TiTaFeB2 (#65) / r2SCAN / largest atomic moment 1.58 μB / magnetisation 0.00 T / size of the spin polarisation at Fermi level 0.0 % / lead of parallel spins over the best other order -45.2 meV per magnetic atom
NaBa2ReO6 (#148) / PBE / volume 14.8 Å³ per atom [lab value: NaBa2ReO6 (Fm-3m): volume = 14.18 Å³/atom (diffraction)]
LiTiRhSn (#216) / r2SCAN / volume 15.3 Å³ per atom
N2O6I2 (#5) / r²SCAN+D4 / formation energy -0.14 eV per atom
KBa2Al2F11 (#139) / G₀W₀@r²SCAN / least direct gap by G0W0 from r2SCAN 12.07 eV / excess of the least direct gap over the band gap by G0W0 from r2SCAN 0.00 eV
Rb2AlF5 (rubidium pentafluoroaluminate) (#123) / r2SCAN / density 3.37 g/cm³ / energy above competing phases -13 meV/atom / cohesive energy 4.70 eV/atom
RbAg2As (#129) / r²SCAN+rVV10 / volume 28.4 Å³ per atom
Cs5Cu2F8 (#71) / PBE / formation energy -2.22 eV per atom